Calculated properties

orthorhombic BaH2 by SCAN => volume 18 Å³/atom; vs measured: volume 18.54 Å³/atom (diffraction)